Simulation summary

According to HSE06@PBE, a 2D slab of epsilon-indium monoselenide (1 layer thick) has an electron affinity χ of 4.07 eV. In the lab, InSe (layered, R3m) shows an electron affinity of 4.45 eV (few layers).
According to MACE-MPA-0 (machine-learned potential), LiAlPI (R3m) has a formation enthalpy of -0.24 eV per atom.
According to DFT-PBEsol, the point defect Ta(Mg)^× in MgTaNbO6 (P-421m, no. 113) (periodic cell with 36 atoms) has a mean outward displacement of first-shell atoms from the defect site of -0.095 angstrom and a largest displacement magnitude among host-lattice atoms of 0.188 angstrom.
According to DFT-PBE, gadolinium oxyselenide (P-3m1, no. 164) has an a-axis lattice constant of 3.907 angstrom, a c-axis lattice parameter of 6.913 angstrom, a density of 7.733 g cm⁻³, a mean nearest-neighbor separation of 2.460 angstrom and an average distance between Se and its 6 nearest neighbours of 3.017 angstrom. In the lab, it shows a = 3.873, c = 6.854 Å (diffraction).
According to DFT (LDA), a neutral Se-on-S antisite (site 1 of 3) in Hg8S3Se3Te2 (P3m1) (48-atom cell) has a calculated E_LUMO − E_HOMO of 0.000 eV.
At the HSEsol level, KLaHf2O6 (Imm2, no. 44) shows a calculated E_g^dir of 5.664 eV.
At the DFT-PBEsol level, a (010) slab of NbMn (Cmmm, no. 65) (8.9 Å slab) shows a near-Fermi-level density of states (DOS, window half-width ≈ 0.2 eV) of 1.085 states/eV per atom, a spin polarization P close to the Fermi level of -4.82 % and a highest spin magnetic moment among all atomic sites of 1.533 μ_B.
At the DFT-r2SCAN level, the (100) surface of WTiO4 (Imm2) (4.0 Å film) (remark: doubtful) shows a near-Fermi-level density of states (DOS, window half-width ≈ 0.2 eV) of 0.133 states/eV per atom and a spin polarization P close to the Fermi level of 94.94 %.